HISS predicts that O₆ScV₃ (space group R3) has a net moment of 0.60 μB/atom.
hybrid DFT (HSE06) gives O₂SrZn (space group Cmcm) (on the lattice of BaZnO2) a calculated smallest direct gap of 3.151 eV. Measurements on O2SrZn (Pnma) find a band gap of 3.95 eV (nanostructure, optical absorption edge).
DFT-PBEsol gives H₆K₂MgZn (space group Fm-3m) (remark: doubtful: the gap is so narrow that the bands may be inverted) a mean electron mass of 0.28 m_e.
hybrid DFT (HSE06) predicts that Cu₂NiTa (space group P4/mmm) has a bulk modulus of 181 GPa.
HISS gives AlZr₄ (space group I4/m) (remark: without LO-TO splitting) a top optical phonon of 237 cm-1.
SevenNet-0 (machine-learned potential) gives B2 InRh (-3% biaxial strain in the (001) plane, other dimensions held) an energy relative to the unstrained cell of 34.76 meV/atom and a mean in-plane stress, positive in tension of -11.84 GPa.
DFT (r2SCAN) gives Ba₃Cl₂IP₃Sr₃ (space group Cm) a calculated smallest direct gap of 1.702 eV.
DFT (r2SCAN) gives BIn₂NSb₂ (space group Cm) an energy of formation of 0.08 eV/atom.
vdW-DF-C09 predicts that Ag₂S₂SiTe₂Zn (space group C2) has a volume of 24.0 Å³/atom.
mBEEF predicts that CuGaMn (space group P6₃/mmc) has a net moment of 1.21 μB/atom.
PBE0 gives Hg₂SSe₂TeZn₂ (space group Pm) a volume of 26.6 Å³/atom.
DFT (LDA) predicts that Ta2V3 (space group Fmmm) has a density of states within about 0.2 eV of the Fermi level of 1.380 states/eV per atom.
DFT-PBEsol predicts that CsSeTeY (space group R3m) (remark: doubtful) has a hole mass (harmonic mean over directions) of 0.430 m_e.
hybrid DFT (HSE06) gives AlAs₅In₄ (space group Imm2) a volume of 27.3 Å³/atom.
hybrid DFT (HSE06) predicts that C₅GeSi₆ (space group P31m) has a volume of 11.7 Å³/atom.
DFT-PBEsol gives Be₂S₄SeZn₃ (space group I-4m2) (remark: without LO-TO splitting) a top optical phonon of 590 cm-1.
DFT (r2SCAN) gives rhombohedral Al4C3 (space group R-3m) (+3% uniaxial strain along [11-20], other dimensions held) an energy relative to the unstrained cell of 10.47 meV/atom and a uniaxial stress, positive in tension of 9.566 GPa.
AK13 gives F₆HgMgNa₂ (space group R3) (remark: doubtful) a hole mass (harmonic mean over directions) of 5.935 m_e.
RPA@r2SCAN gives MgO₃Zn₂ (space group P-3m1) an energy of formation of -2.12 eV/atom.
DFT-PBEsol predicts that GeMnRhRu (space group F-43m) has an elastic Debye temperature of 435.0 K.
DFT (r2SCAN) gives BCoZn (space group P4/nmm) a volume of 10.2 Å³/atom.
OFR2 predicts that AlGaSSe₂ (space group Cc) (-3% biaxial strain in the (001) plane) has a volume of 22.3 Å³/atom.
vdW-DF2 predicts that TaNbCo3Ag (space group R3m) has an energy of formation of 0.20 eV/atom.
DFT-PBEsol gives GeMgN₂ (space group R-3m) a volume of 9.5 Å³/atom.
DFT-PBEsol predicts that Nb₃Sc₂Zn (space group P4/mmm) has a lowest optical phonon at the zone centre (negative if imaginary) of 63.07 cm⁻¹.
DFT-PBEsol predicts that BiIn₂N₆Sc₃ (space group P3m1) has an energy of formation of -0.81 eV/atom.
DFT (r2SCAN) gives TaCoRh (space group C2/m) (-1.5% biaxial strain in the (001) plane, other dimensions held) (remark: without LO-TO splitting) a top optical phonon of 267 cm-1.
B3LYP gives AlGaIn₃N₅ (space group R3m) (+3% biaxial strain in the (10-10) plane) a calculated band gap of 1.22 eV.
SG4 gives Cl₄F₂Na₂Sn (space group C2/m) (remark: doubtful) a hole mass (harmonic mean over directions) of 2.173 m_e.
HSEsol predicts that Cu₃Li (space group Pm-3m) (remark: doubtful) has a mean Fermi velocity of 9.630 10⁵ m/s.
DFT (LDA) predicts that HfZrB4 (space group Pmmm) has a density of states within about 0.2 eV of the Fermi level of 0.091 states/eV per atom.
DFT (r2SCAN) gives NbO-type NW an electron-phonon coupling constant λ of 0.562 and an electrons' mean free path at 300 K of 6.463 nm.